Calculated properties

| formula | space group | system | expt. | method | remark | result |
|---|---|---|---|---|---|---|
| YInAl<sub>2</sub>As<sub>4</sub> | P4/mmm | - | - | PET-OMAD-S (machine-learned potential) | - | elastic tensor component C<sub>44</sub> 16.90 GPa; Hill-averaged Poisson ratio 0.312; longitudinal wave velocity of the polycrystalline aggregate 4.723 km s⁻¹; transverse elastic wave velocity in the polycrystal 2.470 km s⁻¹; Debye characteristic temperature from elastic data 297.6 K |
| SnPtS4 | - | sheet, +3% uniaxial strain along a shortest lattice vector, other dimensions held | - | r2SCAN | - | VBM depth below vacuum 6.55 eV |
| FeCo | Pm-3m | on the lattice of TiCo | - | SCAN | doubtful | DOS within ~0.2 eV of E<sub>F</sub> 0.260 states/eV per atom; mean Fermi velocity ⟨v<sub>F</sub>⟩ 8.106 10⁵ m/s; degree of spin polarisation around E<sub>F</sub> 13.29 % |
| o-hafnium(IV) oxide | Pca2<sub>1</sub> | - | - | PBEsol | - | ΔE (vs. Pbca phase) 12.46 meV per atom |
| AlAg | R-3m | - | - | PET-OMAD-S (machine-learned potential) | - | E<sub>f</sub> -0.10 eV per atom |
| Pb2HfZrO6 | P4/mmm | - | - | PBE | doubtful | electron band mass 0.27 m_0 |
| Ge<sub>3</sub>Si<sub>2</sub>C<sub>3</sub> | Pm | +1.6% biaxial strain in the (100) plane | - | GFN1-xTB (tight binding) | - | DOS within ~0.2 eV of E<sub>F</sub> 0.043 states/eV per atom; elastic strain energy 4.480 meV per atom; half-trace of the in-plane stress tensor (compression negative) 3.021 GPa |
| Rb<sub>2</sub>TaNbO<sub>6</sub> | Fm-3m | - | - | PBEsol | - | Voigt–Reuss–Hill shear modulus 126.7 GPa; isotropic Young's modulus in the Voigt–Reuss–Hill (VRH) scheme 312.1 GPa; elastic tensor component C<sub>11</sub> 412.0 GPa; elastic tensor component C<sub>12</sub> 84.83 GPa; elastic tensor component C<sub>44</sub> 106.7 GPa |
| B2 CuZn | - | -3.6% biaxial strain in the (110) plane | - | revTPSS | - | DOS within ~0.2 eV of E<sub>F</sub> 0.238 states/eV per atom; mean Fermi velocity ⟨v<sub>F</sub>⟩ 13.21 10⁵ m/s |
| PtS<sub>2</sub> (platinum disulphide) | P-3m1 | - | volume 18.26 Å³/atom (diffraction) | GFN1-xTB (tight binding) | - | V/N 16.1 A^3/atom |
| pyrochlore silver tantalate | Fd-3m | - | - | r2SCAN | - | harmonic average of the effective mass of holes over crystal directions 1.132 m_0 |
| ZrNbCN | P4/mmm | +3.6% biaxial strain in the (001) plane | - | PET-OMat-S (machine-learned potential) | without LO-TO splitting | highest optical phonon frequency at Γ 596 cm^-1 |